DFT results

HSE06 hybrid DFT predicts that AlS5Te3Zn7 [No. 1] (distant dopant pair) has a calculated widest gap near the Fermi level of 1.730 eV and a calculated gap between filled and empty levels of 0.000 eV.

evGW0@PBEsol gives Cs2Hg3Se4 [No. 12] a calculated widest gap near the Fermi level of 1.992 eV and a calculated gap between filled and empty levels of 1.992 eV. In experiments on Cs2Hg3Se4 (Ibam), the optical gap is 2.1 eV (at an unstated temperature).

r2SCAN+D3(BJ) predicts that Ba2CdSb2 [No. 72] has a calculated widest gap near the Fermi level of 0.552 eV and a calculated gap between filled and empty levels of 0.552 eV.

HSE06 hybrid DFT gives sulfur on the phosphorus site in As3In4P [No. 6] (substitution level 1/4) a calculated widest gap near the Fermi level of 0.441 eV and a calculated gap between filled and empty levels of 0.000 eV.

DD-r2SCANH gives bromine on the selenium site (site 2 of 5) in AlGa7Se5Te3 [No. 156] (substitution level 1/15) (remark: doubtful) a calculated widest gap near the Fermi level of 0.701 eV and a net spin moment of the cell of 1 μB.

HSEsol gives sulfur on the iodine site in ClCr2ISe2 [No. 25] (substitution level 1/4) a calculated widest gap near the Fermi level of 0.618 eV, a calculated gap between filled and empty levels of 0.618 eV, a net spin moment of the cell of 23 μB and a largest spin moment on one atom of 3.133 μB.

DD-RSH-CAM gives S substituting for O (site 6 of 8) in HfSnGe2O8 [Pm] (1 in 32) a calculated widest gap near the Fermi level of 3.643 eV and a calculated gap between filled and empty levels of 3.643 eV.

LAK predicts that gold on the molybdenum site in MoO4Sr [No. 15] (substitution level 1/4) (remark: doubtful) has a calculated widest gap near the Fermi level of 1.504 eV.

r2SCAN meta-GGA predicts that nitrogen on the phosphorus site (next to 3 Al and 1 In) in Al3As3InP [No. 156] (substitution level 1/6) has a calculated widest gap near the Fermi level of 0.481 eV and a calculated gap between filled and empty levels of 0.481 eV.

WC predicts that Al3As4Ga3P2 [No. 6] has a calculated widest gap near the Fermi level of 1.167 eV and a calculated gap between filled and empty levels of 1.167 eV.

GGA-PBEsol predicts that Se substituting for I in a sheet of CaTlTeI (1 in 9) has a calculated widest gap near the Fermi level of 2.110 eV and a calculated gap between filled and empty levels of 0.182 eV.

LAK gives MoS3Te5W3 [No. 1] a calculated widest gap near the Fermi level of 0.672 eV and a calculated gap between filled and empty levels of 0.672 eV.

DD-PBE0 predicts that GeS2 [No. 43] has a calculated widest gap near the Fermi level of 4.249 eV and a calculated gap between filled and empty levels of 4.249 eV. In the lab, GeS2 (amorphous) shows an optical gap of 3.15 eV.

r2SCAN+rVV10 predicts that a sheet of BiSbSeTe2 has a calculated widest gap near the Fermi level of 0.963 eV and a calculated gap between filled and empty levels of 0.963 eV.

SG4 gives chlorine on the fluorine site (7-fold site) in Ag6F8Sr [No. 148] (substitution level 1/24) a calculated widest gap near the Fermi level of 0.757 eV and a calculated gap between filled and empty levels of 0.757 eV.

HSE06 hybrid DFT gives zinc on the gallium site (site 2 of 3) in AlGa6Sb7 [No. 44] (substitution level 1/12) a calculated widest gap near the Fermi level of 0.787 eV and a calculated gap between filled and empty levels of 0.000 eV.

rev-vdW-DF2 gives a neutral vacancy on the antimony sublattice (next to 4 In) in Al3As3In2Sb2 [No. 44] (50-atom supercell) a calculated widest gap near the Fermi level of 0.640 eV and a calculated gap between filled and empty levels of 0.000 eV.

r2SCAN+rVV10 predicts that Mg3S2Se [Cc] has a calculated widest gap near the Fermi level of 3.718 eV and a calculated gap between filled and empty levels of 3.718 eV.

DD-PBE0 predicts that Zn2GeO4 [I41/amd] has a calculated widest gap near the Fermi level of 3.761 eV and a calculated gap between filled and empty levels of 3.761 eV. Measurements on Zn2GeO4 (willemite, R-3) find a band gap of 4.6 eV.

vdW-DF-cx gives indium on the germanium site (site 2 of 2) in GeSnTe2 [No. 6] (substitution level 1/8) a calculated widest gap near the Fermi level of 0.228 eV and a calculated gap between filled and empty levels of 0.000 eV.

r2SCAN+rVV10 predicts that manganese on the iron site (4-fold site) in CuFe4NiO8 [No. 12] (12.5% Mn doping) (remark: doubtful) has a calculated widest gap near the Fermi level of 0.215 eV and a calculated gap between filled and empty levels of 0.215 eV.

B1WC predicts that calcium on the sodium site (site 1 of 2) in Cl6Na2SnSr [No. 146] (substitution level 1/8) (remark: doubtful: the run may have ended in a false, metastable or unconverged electronic or spin state) has a calculated widest gap near the Fermi level of 3.282 eV, a calculated gap between filled and empty levels of 1.112 eV and a largest spin moment on one atom of 0.131 μB.

DD-RSH-CAM gives BeO [F-43m] a calculated widest gap near the Fermi level of 11.11 eV and a calculated gap between filled and empty levels of 11.11 eV. When BeO (P63mc) is measured, the band gap is 10.4 eV.

HSE06 hybrid DFT gives cadmium on the mercury site (site 2 of 2) in BeHg3Te4 [No. 121] (substitution level 1/12) a calculated widest gap near the Fermi level of 0.885 eV and a calculated gap between filled and empty levels of 0.885 eV.

HSE12 gives AgCsO [No. 139] a calculated widest gap near the Fermi level of 3.133 eV and a calculated gap between filled and empty levels of 3.133 eV.

r2SCAN+rVV10 predicts that silver on the germanium site in F6GeK2Mn [No. 148] (substitution level 1/4) has a calculated widest gap near the Fermi level of 2.619 eV.

HSE06 hybrid DFT predicts that a neutral vacancy on the oxygen sublattice (site 3 of 4) in MgO7Zn6 [No. 44] (28-atom supercell) has a calculated widest gap near the Fermi level of 2.272 eV and a calculated gap between filled and empty levels of 2.272 eV.

HSE06 hybrid DFT predicts that a neutral As vacancy (site 3 of 3) in In4GaP2As3 [P1] (30-atom cell) has a calculated widest gap near the Fermi level of 0.613 eV and a calculated gap between filled and empty levels of 0.000 eV.

TASK predicts that Al substituting for Ge in a sheet of GeSe (11.1% Al) has a calculated widest gap near the Fermi level of 2.362 eV and a calculated gap between filled and empty levels of 0.000 eV.

DD-RSH-CAM predicts that BMg3N3 [No. 123] has a calculated widest gap near the Fermi level of 1.800 eV and a calculated gap between filled and empty levels of 1.800 eV.

HSE06 hybrid DFT gives CaCl6Li2Mg [No. 146] a calculated widest gap near the Fermi level of 6.990 eV and a calculated gap between filled and empty levels of 6.990 eV.

HSE06 hybrid DFT gives Mg3Pb4S7 [No. 166] a calculated widest gap near the Fermi level of 0.443 eV and a calculated gap between filled and empty levels of 0.443 eV.